* Mg3Zn2S5 (Immm), -3% uniaxial strain along [010]: PET-OMat-S (machine-learned potential) V/N 17 Å3/atom
* SnSi3O8 (P2/m), +1.5% uniaxial strain along [001]: PET-OMAD-S (machine-learned potential) V/N 9 Å3/atom
* CoFe (Cmmm), uniaxial [001] strain of +1%: PBEsol V/N 11 Å3/atom; vs observed: unstrained CoFe (Pm-3m): volume 11.66 Å³/atom (diffraction)
* MgZn2O3 (Cm), -1% biaxial strain parallel to (010): MACE-MPA-0+D3(BJ) (machine-learned potential) V/N 12 Å3/atom
* LaNi3Pb2 (P6/mmm), at 4.5 gigapascals: PBE V/N 19 Å3/atom
* CdZnO2 (P3m1): PBEsol V/N 14 Å3/atom
* perovskite-type LuRh3B: SevenNet-l3i5 (machine-learned potential) V/N 15 Å3/atom; vs observed: volume 13.99 Å³/atom (diffraction)
* FeSi-type RuSi (P2_13): PBEsol V/N 13 Å3/atom
* HfMoO4F2 (Pmmm), at 2 gigapascals: PET-OMAD-S (machine-learned potential) V/N 15 Å3/atom
* SnGe4Si (P3m1): GFN1-xTB (tight binding) V/N 25 Å3/atom
* Hf6TaNbC8 (C2/m): SevenNet-0 (machine-learned potential) V/N 12 Å3/atom
* fcc Al, +1% biaxial strain parallel to (001): MACE-MPA-0 (machine-learned potential) V/N 17 Å3/atom; vs observed: unstrained Al (Fm-3m): volume 16.60 Å³/atom (diffraction)
* Pb3MgO4 (P4/mmm): r²SCAN V/N 18 Å3/atom
* Cr3Se4 (C2/m), nonmagnetic calculation: revTPSS V/N 16 Å3/atom
* Ti2V2Si3Ge (Pmm2), uniaxial [001] strain of +3%: PET-MAD-S 1.6 (machine-learned potential) V/N 14 Å3/atom
* IrCoSi2 (P2_1): PBE V/N 12 Å3/atom
* CdGeN2 (P3m1), +3% biaxial strain parallel to (10-10): LDA V/N 14 Å3/atom
* CuFe2F6 (P42/mnm): PBE+U V/N 12 Å3/atom
* MgHfTiO5 (Amm2), -1% biaxial strain parallel to (100): SevenNet-0 (machine-learned potential) V/N 12 Å3/atom
* In2NAs (P-4m2): PBE+D3(BJ) V/N 22 Å3/atom
* MnS (Fm-3m): PBEsol (remark: not the ground state) V/N 15 Å3/atom; vs observed: volume 17.82 Å³/atom (diffraction)
* WPtS4 (P-6m2), -1% biaxial strain parallel to (0001): GFN1-xTB (tight binding) V/N 16 Å3/atom
* Ni2GeSi (Pmn2_1), uniaxial [100] strain of -2.4%: SevenNet-0 (machine-learned potential) V/N 13 Å3/atom
* La2MnFeSi2 (P-4m2): PBEsol V/N 19 Å3/atom
* CaSO4 (F-43m): PBEsol+D3 V/N 25 Å3/atom; vs observed: CaSO4 (Cmcm): volume 12.73 Å³/atom (diffraction)
* TiTaRu2 (Fm-3m): PBEsol V/N 15 Å3/atom
* Sr2CoMnO5 (P4/mmm), uniaxial [001] strain of +1.2%: revPBE V/N 13 Å3/atom
* MgZnO2 (R-3m): SevenNet-l3i5 (machine-learned potential) V/N 10 Å3/atom
* HfSnO4 (Cmmm), +1.6% biaxial strain parallel to (001): PBE V/N 13 Å3/atom
* MgTc4O8 (R-3m): PBEsol V/N 11 Å3/atom
* ScCd4 (I4/m): MACE-MPA-0 (machine-learned potential) V/N 22 Å3/atom
* LaTiAl2O6 (P4/mmm): PBE V/N 10 Å3/atom